Calculated properties

With HLE17, we obtain for rhombohedral InGa$_6$P$_4$As$_3$ (space group R3m) a calculated lowest direct band-gap energy E$_{dir}$ of 0.998 eV.

Calculations on trigonal Sn$_3$ZrS$_3$Se$_5$ (space group P3m1) with HSEsol yield a calculated lowest direct band-gap energy E$_{dir}$ of 1.641 eV.

With rSCAN, we obtain for Ba2Ca2AsBiS (space group I4mm) (on the lattice of Ba2Ca2SbBiS) a calculated lowest direct band-gap energy E$_{dir}$ of 0.806 eV.

With HSE, we obtain for CdHg3Zn3Te7 (space group R3m) a calculated lowest direct band-gap energy E$_{dir}$ of 0.758 eV and a median optical transition energy E$_{med}$ of 4.388 eV.

Calculations on rhombohedral Cd$_2$Pb$_3$S$_3$Se$_2$ (space group R$\bar{3}$m) with r²SCAN yield a calculated lowest direct band-gap energy E$_{dir}$ of 1.105 eV.

With WC, we obtain for rhombohedral Bi$_6$O$_8$Se (space group R$\bar{3}$) a calculated lowest direct band-gap energy E$_{dir}$ of 2.055 eV.

Calculations on monoclinic BaTeP$_2$O$_8$ (space group C2/m) with AM05 yield a calculated lowest direct band-gap energy E$_{dir}$ of 3.192 eV.

When SnSe2 (P-3m1) is measured, the smallest direct gap is 1.62 eV (optical measurement). With HSE, we obtain for 1T-SnSe$_2$ (space group P$\bar{3}$m1) a calculated lowest direct band-gap energy E$_{dir}$ of 1.857 eV.

Calculations on hexagonal SrGa$_2$P$_2$ (space group P6$_3$/mmc) (on the lattice of SrAl2P2) with HSE yield a calculated lowest direct band-gap energy E$_{dir}$ of 1.172 eV and a median optical transition energy E$_{med}$ of 4.267 eV.

Calculations on CsZn2I5 (space group C2) with r²SCAN yield a calculated lowest direct band-gap energy E$_{dir}$ of 3.698 eV.

With HSE, we obtain for trigonal Y$_2$Se$_3$ (space group P$\bar{3}$m1) a calculated lowest direct band-gap energy E$_{dir}$ of 2.317 eV, a direction-averaged hole mass m$_h$ (harmonic mean) of 0.288 mₑ and a median optical transition energy E$_{med}$ of 5.202 eV.

In the lab, BN (hexagonal layered, P63/mmc) shows a smallest direct gap of 6.36 eV (film, 300 K, photocurrent excitation spectroscopy). With HSE, we obtain for h-BN (space group P6$_3$/mmc) (+0.5% uniaxial strain along [1-100]) a calculated lowest direct band-gap energy E$_{dir}$ of 4.796 eV.

With HSE, we obtain for rhombohedral CaMgC$_2$N$_4$ (space group R$\bar{3}$m) a calculated lowest direct band-gap energy E$_{dir}$ of 5.188 eV and a direction-averaged hole mass m$_h$ (harmonic mean) of 1.043 mₑ.

Calculations on Hg6S5Te (space group R3) with B3LYP yield a calculated lowest direct band-gap energy E$_{dir}$ of 0.467 eV.

When CdTe (P63mc) is measured, the band gap is 1.47 eV (film, UV-Vis absorption). With GGA-PBEsol, we obtain for wurtzite CdTe a calculated lowest direct band-gap energy E$_{dir}$ of 0.684 eV.

Calculations on Mg2Cd6S7Se (space group P3m1) with HSE yield a calculated lowest direct band-gap energy E$_{dir}$ of 2.009 eV and a median optical transition energy E$_{med}$ of 7.085 eV.